First-principles data

When Ni2Si (Pnma) is measured, the formation enthalpy is -132 kJ/mol (anti-PbCl2 type, low-temperature form, 298 K). SevenNet-0 (machine-learned potential) gives δ-dinickel silicide a formation energy of -0.6 eV per atom.
PET-MAD-S 1.6 (machine-learned potential) predicts that Hf$_{2}$TiNbN$_{4}$ [Imma, No. 74] (Imma-ordered, unlike-pair fraction 46%) has a formation energy of -1.7 eV per atom.
PBE gives GeGa2Te4 [R-3m] (remark: doubtful: it includes the strain energy of another functional's geometry) a formation energy of -0.2 eV per atom.
LDA predicts that SbBN$_{2}$ [R3, No. 146] (remark: doubtful: it includes the strain energy of another functional's geometry) has a formation energy of -0.5 eV per atom.
MACE-MPA-0 (machine-learned potential) predicts that PbSnS$_{2}$ [Imma, No. 74] has a formation energy of -0.5 eV per atom.
LDA predicts that Sc3YIn2Ga3N9 [P31m] (remark: doubtful: it includes the strain energy of another functional's geometry) has a formation energy of -1.1 eV per atom.
PBE predicts that Hf$_{3}$NbC$_{4}$ [Pm$\bar{3}$m, No. 221] has a formation energy of -0.9 eV per atom.
revTPSS gives RuPd2Ni3Si3 [Amm2] (remark: doubtful: it includes the strain energy of another functional's geometry) a formation energy of -0.6 eV per atom.
LDA gives Pb$_{7}$S$_{5}$Te$_{2}$ [C2/m, No. 12] (remark: doubtful: it includes the strain energy of another functional's geometry) a formation energy of -0.5 eV per atom.
MACE-MPA-0 (machine-learned potential) predicts that WTaS$_{3}$Se [P3m1, No. 156] (remark: doubtful: it includes the strain energy of another functional's geometry) has a formation energy of -0.8 eV per atom.
revTPSS predicts that AlMoN$_{2}$ [P$\bar{3}$m1, No. 164] has a formation energy of -0.8 eV per atom.
PET-OMAD-S (machine-learned potential) gives Cd$_{3}$BeS$_{3}$Se [R3m, No. 160] a formation energy of -0.7 eV per atom.
SCAN gives GaAlAsSb [Pmm2, No. 25] (remark: doubtful: it includes the strain energy of another functional's geometry) a formation energy of -0.3 eV per atom.
Experimentally, HfO2 (P21/c) has a formation enthalpy of -1145 kJ/mol, or -3.955 eV/atom (298 K, Barin thermochemical tables). r2SCAN gives monoclinic hafnia (remark: doubtful: it includes the strain energy of another functional's geometry) a formation energy of -3.8 eV per atom.
r2SCAN+SOC gives GeSi$_{3}$C$_{4}$ [Cm, No. 8] (remark: doubtful: it includes the strain energy of another functional's geometry) a formation energy of 0.7 eV per atom.
PBEsol gives MgPb$_{2}$Zn$_{5}$Te$_{8}$ [P3m1, No. 156] (remark: doubtful: it includes the strain energy of another functional's geometry) a formation energy of -0.3 eV per atom.
SevenNet-l3i5 (machine-learned potential) gives BaMnCu$_{2}$ [P4/mmm, No. 123] a formation energy of 0.3 eV per atom.
r2SCAN gives Zr$_{4}$GeO$_{10}$ [R$\bar{3}$m, No. 166] (remark: doubtful: it includes the strain energy of another functional's geometry) a formation energy of -3.1 eV per atom.
PBE+U gives Cs$_{2}$InFeF$_{6}$ [Fm$\bar{3}$m, No. 225] a formation energy of -2.7 eV per atom.
rev-vdW-DF2 gives GePbCSn [P3m1, No. 156] a formation energy of 0.7 eV per atom.
PET-OMat-S (machine-learned potential) predicts that Al$_{4}$PAsSb$_{2}$ [Pm, No. 6] has a formation energy of -0.3 eV per atom.
SCAN predicts that AgInSn [Imm2, No. 44] (remark: doubtful: it includes the strain energy of another functional's geometry) has a formation energy of 0.1 eV per atom.
PBE gives HfPd$_{4}$AuZn$_{2}$ [R$\bar{3}$m, No. 166] a formation energy of -0.5 eV per atom.
revPBE+D3(BJ) predicts that Au$_{4}$GaSb [R3, No. 146] (remark: doubtful: it includes the strain energy of another functional's geometry) has a formation energy of 0.0 eV per atom.